Simulation summary

With HSE, we obtain for CuKS4Y2 in Cmcm a calculated direct gap Eg^dir of 2.08 eV.
With r2SCAN+rVV10, we obtain for CuSSb in Pnma a bulk modulus of 67 GPa.
With r²SCAN, we obtain for Al3Ir4Zn in Pmmm a D_calc of 14.16 g/cm3, an energy relative to competing phases of 7 meV/atom, an E_coh per atom of 5.98 eV atom⁻¹ and a D(EF) of 0.14 per eV per atom.
Calculations on Cu3Fe2MgO8 in R-3m with r2SCAN+U yield an enthalpy of formation of -1.34 eV atom⁻¹.
With r²SCAN, we obtain for alpha-PbO2-type H2Mg a bulk modulus of 51 GPa. Experiment gives H2Mg (Pbcn) a bulk modulus of 44 GPa (295 K).
Calculations on C15 GdNi2 with r²SCAN yield a D_calc of 10.00 g/cm3, an energy relative to competing phases of -3 meV/atom, an E_coh per atom of 4.78 eV atom⁻¹ and a D(EF) of 0.38 per eV per atom.
With r2SCAN, under hydrostatic pressure, we obtain for MnRuSn4 in I422 a bulk modulus B under hydrostatic conditions of 96.3 GPa.
With r²SCAN, we obtain for ORhZr3 in Cmcm a net spin moment of 0.00 Bohr magnetons per atom.
With PBEsol+DMFT at 600 K, paramagnetic, we obtain for MnO20Ru4Sr10 in I4/mmm a largest unscreened (instantaneous) local moment along one axis within DMFT of 3.18 μB, a largest PM-state long-lived site magnetic moment along one axis calculated with DMFT of 2.98 μB and a paramagnetic DFT+DMFT gap of 0.0 eV.
Calculations on α-N3Rb with r2SCAN+rVV10 yield an enthalpy of formation of -0.25 eV atom⁻¹. As measured, N3Rb (I4/mcm) has a formation enthalpy of -0.29 kJ/mol.
Calculations on Mg3MnTe4 in P-4m2 with r²SCAN yield an enthalpy of formation of -0.94 eV atom⁻¹.
With r²SCAN, we obtain for Sc4CoNi2 in R-3m a net spin moment of 0.00 Bohr magnetons per atom.
Calculations on LiBO2 in P21/c with r²SCAN yield a volume of 9.2 A^3/atom. As measured, it has a volume of 9.26 Å³/atom (diffraction).
Calculations on Cd8Se7S in F-43m with r2SCAN+rVV10 yield a bulk modulus of 55 GPa.
Calculations on a (110)-oriented surface of NaCl-type MnN with r²SCAN yield a vacuum work function of 3.86 eV.
With r²SCAN, we obtain for Dy2Mo2O7 in Fd-3m a volume of 12.3 A^3/atom.
With r2SCAN+rVV10, we obtain for CaHgTe4Zn2 in I-42m a D_calc of 5.51 g/cm3, an energy relative to competing phases of 141 meV/atom and an E_coh per atom of 2.69 eV atom⁻¹.
Calculations on SrAg2GeS4 in Ama2 with HSE yield a calculated direct gap Eg^dir of 2.25 eV.
With r²SCAN, we obtain for tetragonal LaO4V an enthalpy of formation of -3.29 eV atom⁻¹.
Calculations on chalcopyrite AlCuS2 in I-42d with AFQMC on the volume (against r2SCAN) yield an auxiliary-field quantum Monte Carlo correction to the volume of 0.7 %.
Calculations on Cu2KNbS4 in Ama2 (carriers: both) with HSE06 with spin-orbit coupling where it matters, over all directions yield a conduction-band effective mass of 2.32 m_e.
With r²SCAN, we obtain for hexagonal Mn5Si3 in P63/mcm an E(lowest non-altermagnetic order) − E(lowest altermagnetic order) of -216.2 meV per magnetic atom.
Calculations on NbSiTi2 in P42/n with r²SCAN yield a bulk modulus of 156 GPa.
Calculations on Li3Ca2SbO6 in C2/m with HSE yield a calculated energy band gap of 5.22 eV.
Calculations on K2TeBr4 in I4/mmm with r2SCAN+rVV10 yield a modulus of rigidity of 8 GPa and a Young's modulus of elasticity of 20 GPa.
Calculations on Ba2ScSbO6 in Fm-3m with HSE yield a calculated energy band gap of 5.35 eV. Measurements on it find a band gap of 4.2 eV (powder, diffuse reflectance).
Calculations on O12Pb4TiZr3 in Pm with an optimally tuned hybrid with spin-orbit coupling yield a calculated energy band gap of 3.89 eV.
Calculations on a (0001)-oriented surface of 2H-I2Pb in P-3m1 with r2SCAN+rVV10 yield an IP of 6.56 eV.
Calculations on Fe4GaMn in P-3m1 (double counting: fixed, bands: r2scan, kelvin: 600) with r2SCAN+DMFT at 600 K with a fixed double counting yield a smaller of the magnetic-ion shares of the valence and conduction band edge states in DMFT, taken as 0 when no gap exists or a wide band sets it of 0.00 % and a DMFT lasting moment m averaged over the Mn sites of 2.17 μB.
Calculations on IrNTi3 in Imma with r²SCAN yield a D_calc of 8.56 g/cm3, an energy relative to competing phases of -41 meV/atom, an E_coh per atom of 6.50 eV atom⁻¹ and a D(EF) of 0.34 per eV per atom.
With r²SCAN, we obtain for Ge3LiSbTe5 in Cm a net spin moment of 0.00 Bohr magnetons per atom.
Calculations on CuNaS2 in Pnnm with r2SCAN+rVV10 yield a D_calc of 3.27 g/cm3, an energy relative to competing phases of 39 meV/atom and an E_coh per atom of 3.48 eV atom⁻¹.